Compound, Symmetry, System, experimental value, Theory, Result
Al3In2P3Sb2, Cm, -, -, r²SCAN, crystallographic density D_x 4.147 g/cm³; mean nearest-neighbour (NN) spacing 2.475 angstrom; cell parameter a 13.88 angstrom; b lattice parameter 4.187 angstrom; c-axis lattice parameter 10.23 angstrom; angle β between the conventional lattice vectors a and c 119.4 degrees
Ti2GeSiO8, C2, "V(O)[0] center (site 1 of 4), 24-atom simulation cell", -, r²SCAN, theoretical largest spacing between adjacent energy levels near the Fermi level 3.612 eV; theoretical ε(lowest unoccupied) − ε(highest occupied) 3.612 eV
PtS2, P-3m1, "sheet, 2 layers", "PtS2 (1T layered, P-3m1): band gap 1.03 eV (few layers, film, 3.8 nm, 77 K, STS)", HSE06, theoretical bandgap 1.37 eV
H2NiO2, P-3m1, "sheet, 2 layers", -, r²SCAN+rVV10, hole conductivity effective mass (directional harmonic mean) 1.124 m_0; max. atomic spin moment m_s 1.688 μ_B